Computed values

LaSc$_2$Pd$_9$ in P4/mmm, No. 123 was studied in r²SCAN, where its volume-specific absorption cross-section σ$_{abs}$/V of a small sphere in H₂O (400–700 nm) equals 9.1 μm²/μm³ and its volume-specific absorption cross-section σ$_{abs}$/V of a small sphere in H₂O (700–1350 nm) equals 4.3 μm²/μm³. Ni(NO3)2 in Pmn21 was studied in r2SCAN+U, where its average electron effective mass equals 16.00 m0. YGa in Pm$\bar{3}$m, No. 221 was studied in r²SCAN, where its volume equals 22.7 Å3/atom. Experiment gives YGa (Cmcm) a volume of 23.79 Å³/atom (diffraction). Within r²SCAN, TiIrPdAl in I-4m2 is found to have a reflectance dip wavelength of 520 nm and a dip reflectivity R$_{dip}$ of 50 %.